Computed values

HSE06 hybrid DFT run on Ba2ZnSn (Fm-3m) finished: volume = 37.0 Å³/atom
HSE06 hybrid DFT run on CsCdTlCl6 (P312) finished: lattice constant a = 6.857 Å, lattice constant c = 7.797 Å, density = 3.464 g/cm³, mean distance to the nearest neighbour = 2.710 Å
B3PW91 run on CrGaNb2O8 (C2/m) finished: calculated band gap = 4.62 eV
PET-MAD-S 1.6 (machine-learned potential) run on CsTl2BiF6 (R3) finished: lowest optical phonon at the zone centre (negative if imaginary) = 46.09 cm⁻¹
r2SCAN meta-GGA run on Sn2Si3 (C2/m) (remark: without LO-TO splitting) finished: highest zone-center phonon frequency = 480 cm-1
HSE06 hybrid DFT run on PdCuGa2 (P4/mmm) finished: elastic Debye temperature = 213.6 K
PET-OMAD-S (machine-learned potential) run on YTaAs (I4/mmm), +2.25% isotropic strain within the (001) plane finished: volume = 20.4 Å³/atom
GGA-PBEsol run on Cs3AgBr2 (I4/mmm) (remark: without LO-TO splitting) finished: highest zone-center phonon frequency = 72 cm-1
r2SCAN meta-GGA run on Sc2YAl2N5 (R3m) finished: density = 4.671 g/cm³, mean distance to the nearest neighbour = 2.186 Å, lattice constant a = 3.123 Å, lattice constant c = 38.22 Å, mean distance from the Y site to its 6 nearest neighbours = 2.336 Å
HSE06 hybrid DFT run on BaCo2SbAs (I4mm) (remark: doubtful: the cells may be in different spin or electronic states, so their differences needn't come from the stated change; without LO-TO splitting) finished: highest zone-center phonon frequency = 297 cm-1
TM run on K2BiRuO6 (Fm-3m) finished: formation energy = -1.21 eV/atom
M06-SX run on Rb2MnI4 (I4/mmm), -2.25% biaxial strain in the (001) plane finished: net magnetic moment = 0.00 μB/atom
r2SCAN meta-GGA run on MgMnPt2 (Pmmm), at p = 4.5 GPa finished: volume = 14.8 Å³/atom
HSE06 hybrid DFT run on BaAg5 (F-43m) finished: formation energy = -0.11 eV/atom
GGA-PBEsol run on Ca4Ni (Pm-3m) finished: phonon-limited resistivity at 300 K = 11.5 μΩ cm
optB88-vdW run on 8H-SiC (P63mc), at p = 6 GPa finished: volume = 10.2 Å³/atom; vs experiment: SiC (8-layer polytype, P63mc) at ambient pressure: volume = 10.34 Å³/atom (diffraction)
BLYP run on HfMoGa (Imma) finished: calculated band gap = 0.00 eV
PET-OMat-S (machine-learned potential) run on Cd2Ag3 (Immm), uniaxial strain ∥ [001]: -4.5% finished: volume = 18.9 Å³/atom
r2SCAN meta-GGA run on Nb2MoIr (Fm-3m) finished: density of states within about 0.2 eV of the Fermi level = 0.786 states/eV per atom, mean Fermi velocity = 4.169 10⁵ m/s, Drude plasma energy (mean over directions) = 5.249 eV, resistivity times mean free path, ρλ (mean over directions) = 8.765 10⁻¹⁶ Ω m²
r2SCAN meta-GGA run on Nb2GaP (R-3m), keeping the Zr2GaP lattice finished: lowest optical phonon at the zone centre (negative if imaginary) = 120.2 cm⁻¹, resistivity from phonons at 300 K (in the basal plane) = 90.75 μΩ cm, resistivity from phonons at 300 K (along c) = 90.16 μΩ cm, electron-phonon coupling constant λ = 1.487, electrons' mean free path at 300 K = 1.562 nm
MACE-MPA-0 (machine-learned potential) run on IrPt4 (I4/m), uniaxial strain ∥ [110]: -1% finished: volume = 15.3 Å³/atom
r2SCAN meta-GGA run on Y2CoCuC (P4/mmm) finished: density = 5.947 g/cm³, mean distance to the nearest neighbour = 2.312 Å, lattice constant a = 4.939 Å, lattice constant c = 3.575 Å, mean distance from the Cu site to its 8 nearest neighbours = 3.048 Å
GGA-PBEsol run on ZnCdAt4 (P2221) finished: calculated band gap = 1.51 eV
MACE-MPA-0+D3(BJ) (machine-learned potential) run on PbSb2SnO6 (R3) (remark: without LO-TO splitting) finished: highest zone-center phonon frequency = 623 cm-1